{"formula": "YNiGe2", "sg": "Cmcm", "xc": "DFT-r2SCAN", "ΔH_f [eV atom⁻¹]": -0.7}
{"formula": "TcMnAl2", "sg": "Fm-3m", "xc": "DFT-r2SCAN", "shear modulus [GPa]": 89, "elastic modulus (E) [GPa]": 225}
{"formula": "orthorhombic ZrCoH3", "sg": "#63", "case": "NM calculation", "xc": "DFT-PBE", "shear modulus [GPa]": 67, "elastic modulus (E) [GPa]": 177}
{"formula": "orthorhombic Cs2VO3", "sg": "#63", "xc": "r²SCAN+U", "mass per unit volume [g/cm^3]": 4.44, "E_compound − E_competing phases [meV per atom]": 66}
{"formula": "monoclinic Ca4Cu3Zn5", "sg": "#6", "xc": "DFT-r2SCAN", "atomic volume [Å³/atom]": 20}
{"formula": "tetragonal Zr2FeH2", "sg": "#139", "xc": "DFT-r2SCAN", "maximum local magnetic moment [μB]": 1.83, "saturation magnetic polarisation J_s [T]": 0.00, "magnitude of the spin polarisation of the Fermi-level density of states [%]": 0.0, "energy of the lowest non-ferromagnetic order relative to the ferromagnetic state [meV per magnetic atom]": -11}
{"formula": "V4WO13", "sg": "Pmm2", "case": "no spin", "xc": "DFT-r2SCAN", "calculated electronic band gap [eV]": 1.8}
{"formula": "stannite-type Cu2ZnSnS4", "xc": "DFT-HSE06", "calculated electronic band gap [eV]": 1.2}
{"formula": "Bi2O2S", "sg": "I4/mmm", "xc": "HSE06+D3", "calculated electronic band gap [eV]": 1.5}
{"formula": "orthorhombic U3Mn2FeGe3", "sg": "#44", "xc": "DFT-r2SCAN", "ΔH_f [eV atom⁻¹]": -0.3}
{"formula": "TiO2", "sg": "Cmce", "xc": "r²SCANh", "calculated electronic band gap [eV]": 4.0, "experimental value": "TiO2 (phase not stated): band gap 3.0 eV (bulk)"}
{"formula": "hexagonal TlCu3S2", "sg": "#194", "case": "element: Tl", "xc": "r²SCAN, harmonic", "1D u_rms(Tl) at 298 K (r2SCAN) [Å]": 0.229}
{"formula": "orthorhombic Nb5Ga13", "sg": "#65", "xc": "DFT-PBE", "shear modulus [GPa]": 88, "elastic modulus (E) [GPa]": 213}
{"formula": "monoclinic (S2Cl3)2(SO4)", "sg": "#5", "xc": "r²SCAN+D4", "total magnetic moment per atom [μB/atom]": 0.0}
{"formula": "hexagonal YRe3B4", "sg": "#176", "xc": "DFT-PBE", "atomic volume [Å³/atom]": 11}
{"formula": "rhombohedral SrCO3", "sg": "#155", "xc": "DFT-r2SCAN", "ε_∞ (r2SCAN)": 2.50}
{"formula": "rhombohedral MgZnBe4N4", "sg": "#160", "xc": "HSEsol", "calculated electronic band gap [eV]": 3.3}
{"formula": "tetragonal LiAlGeO4", "sg": "#82", "xc": "DFT-r2SCAN", "atomic volume [Å³/atom]": 12, "experimental value": "LiAlGeO4 (R-3): volume 11.98 Å³/atom (diffraction)"}
{"formula": "tetragonal CsFe2F7", "sg": "#123", "xc": "DFT-PBE", "mass per unit volume [g/cm^3]": 3.80, "E_compound − E_competing phases [meV per atom]": 2, "cohesive energy [eV atom⁻¹]": 4.22}
{"formula": "La3CuZn2Sn3", "sg": "P-62m", "xc": "DFT-r2SCAN", "total magnetic moment per atom [μB/atom]": 0.1}
{"formula": "ScPtSn", "sg": "F-43m", "xc": "DFT-r2SCAN", "mass per unit volume [g/cm^3]": 9.18, "E_compound − E_competing phases [meV per atom]": -125, "cohesive energy [eV atom⁻¹]": 5.43, "DOS(E_F) [per eV per atom]": 0.87}
{"formula": "kesterite Cu2ZnSiS4", "sg": "I-4", "xc": "DFT-r2SCAN", "phonon frequency with the largest IR intensity [cm-1]": 484, "IR intensity of the strongest mode [km/mol per formula unit]": 1092, "total integrated infrared absorption intensity per unit volume [km/mol per Å³]": 16.12, "fraction of the total IR intensity in the strongest line [%]": 47, "highest zone-centre vibrational wavenumber excluding the longitudinal-optical (LO) shift [cm-1]": 488}
{"formula": "rhombohedral ThOTe", "sg": "#166", "xc": "r²SCAN+rVV10", "calculated electronic band gap [eV]": 1.1, "experimental value": "ThOTe (P4/nmm): optical gap 1.45 eV (at an unstated temperature, by optical absorption, on a single crystal)"}
{"formula": "rhombohedral Na3GdCl6", "sg": "#148", "xc": "DFT-PBE", "ΔH_f [eV atom⁻¹]": -2.0}
{"formula": "trigonal Na4BCO3", "sg": "#162", "xc": "DFT-PBE", "total magnetic moment per atom [μB/atom]": 0.0}
{"formula": "Mg2MnCu3", "sg": "R3m", "xc": "DFT-r2SCAN", "ΔH_f [eV atom⁻¹]": 0.0}
{"formula": "tetragonal Li2B4O7", "sg": "#110", "xc": "DD-r²SCANH", "lowest direct band-to-band transition energy minus band gap in DD-r2SCANH [eV]": 0.07}
{"formula": "tetragonal LaTaO4", "sg": "#141", "xc": "DFT-HSE06", "calculated direct band gap [eV]": 6.14}
{"formula": "monoclinic VO2", "sg": "#8", "xc": "r²SCAN+U", "ΔH_f [eV atom⁻¹]": -2.4, "experimental value": "V2O4 (P21/c): formation enthalpy -342 kcal/mol (298 K)"}
{"formula": "orthorhombic ZnB2C2", "sg": "#58", "xc": "DFT-r2SCAN", "atomic volume [Å³/atom]": 9}
{"formula": "monoclinic Hf2Ni2Sn", "sg": "#6", "xc": "DFT-r2SCAN", "mass per unit volume [g/cm^3]": 11.06, "E_compound − E_competing phases [meV per atom]": 133, "cohesive energy [eV atom⁻¹]": 5.53, "DOS(E_F) [per eV per atom]": 0.37}
{"formula": "monoclinic Sr(SCN)2", "sg": "#15", "xc": "DFT-r2SCAN", "atomic volume [Å³/atom]": 19, "experimental value": "volume 19.12 Å³/atom (diffraction)"}